Computed values

Crystal & Space group & Case & Method & Remark & Result & measured \\
\hline
PdGa & Pm3̄m, #221 & - & HSE & - & density of states within about 0.4 eV of the Fermi energy 0.297 states/eV per atom; polycrystalline shear modulus in the Voigt-Reuss-Hill approximation 30.52 GPa; VRH Young's modulus 85.59 GPa; stiffness matrix element C11 171.5 GPa; stiffness matrix element C12 132.7 GPa; stiffness matrix element C44 41.36 GPa & - \\
MnFeNi4GaSi & P4/mmm & 1 + 1 superlattice & vdW-DF-cx & doubtful: it includes the strain energy of another functional's geometry & E_form -0.31 eV/atom & - \\
HfV₂As & Cmcm, #63 & - & r²SCAN & - & theoretical energy band gap 0.00 eV & - \\
MnRuP₄ & P2/m, #10 & - & PET-OMat-S (machine-learned potential) & - & V/N 14.0 A^3/atom & - \\
ordered PtGeTe₀.₅Se₀.₅ & P2₁, #4 & 4/4 superlattice & HSE & - & theoretical density 10.59 g/cm^3; average nearest-neighbour interatomic distance 2.512 Å; lattice parameter along the a axis 6.151 Å; lattice parameter b 6.152 Å; lattice parameter c 12.30 Å; interaxial angle β in the conventional cell 90.05 deg & - \\
NiZn₃ & I4/mmm, #139 & - & optB88-vdW & - & E_form -0.24 eV/atom & - \\
ordered Hg₀.₇₅Zn₀.₂₅S₀.₅Te₀.₅ & P3m1, #156 & - & GGA-PBEsol & - & E_form -0.21 eV/atom & - \\
Ta4Mn3Fe & Pmmm & - & PET-OMat-S (machine-learned potential) & - & θ_D from elastic constants 367.8 K & - \\
YTaO4 & Cmc21 & - & r²SCAN & - & V/N 13.2 A^3/atom & YTaO4 (P2/c): volume 12.22 Å³/atom (diffraction) \\
Au4In4SnBi & P3m1 & 2 + 2 superlattice & GGA-PBEsol & - & E_form -0.04 eV/atom & - \\
Ca₄CdSnPb & R3m, #160 & 1/1 superlattice & OFR2 & doubtful: it includes the strain energy of another functional's geometry & E_form -0.58 eV/atom & - \\
TaRhCuNi₃ & R3m, #160 & - & OFR2 & - & density of states within about 0.4 eV of the Fermi energy 0.974 states/eV per atom & - \\
YLuAg₂Te₄ & P3̄m1, #164 & 2/2 superlattice & GGA-PBEsol & - & V/N 26.9 A^3/atom & - \\
TiCdMg2 & P4/mmm & - & SevenNet-0 (machine-learned potential) & - & V/N 20.4 A^3/atom & - \\
Fe2PtPdGe2 & P4mm & - & GGA-PBEsol & - & theoretical density 11.33 g/cm^3; average nearest-neighbour interatomic distance 2.430 Å; lattice parameter along the a axis 3.606 Å; lattice parameter c 6.296 Å; mean nearest-neighbour (NN) distance of germanium for a coordination number of 9 2.513 Å & - \\
Zr₄Ag & I4/mmm, #139 & - & HSE & - & theoretical energy band gap 0.00 eV & - \\
ZnSnO3 & - & sheet, two layers, parallel, O over Zn & rev-vdW-DF2 & doubtful & work function 5.62 eV & - \\
La₂Y₂PTeSe₂ & Pm, #6 & 1/1 superlattice & GGA-PBEsol & - & V/N 26.2 A^3/atom & - \\
LiLa₂AuO₂Te₂ & P4̄m2, #115 & - & vdW-DF2 & - & reciprocal of the direction-averaged inverse hole effective mass 0.434 m₀ & - \\
Li2YAg & F-43m & - & r2SCAN-L & - & theoretical energy band gap 0.00 eV & - \\
PtPdGe & P4/nmm, #129 & - & r²SCAN & - & theoretical density 13.02 g/cm^3; average nearest-neighbour interatomic distance 2.443 Å; lattice parameter along the a axis 3.862 Å; lattice parameter c 6.399 Å; mean nearest-neighbour (NN) distance of germanium for a coordination number of 9 2.649 Å & - \\
MnP-type NiSi & - & - & HSEsol & - & density of states within about 0.4 eV of the Fermi energy 0.185 states/eV per atom & - \\
Cd₂Ti₄SiC & P2/m, #10 & 1/1 superlattice & LAK & - & density of states within about 0.4 eV of the Fermi energy 0.551 states/eV per atom & - \\
In₂N & P6₃mc, #186 & - & PET-OMat-S (machine-learned potential) & - & E_form 0.29 eV/atom & - \\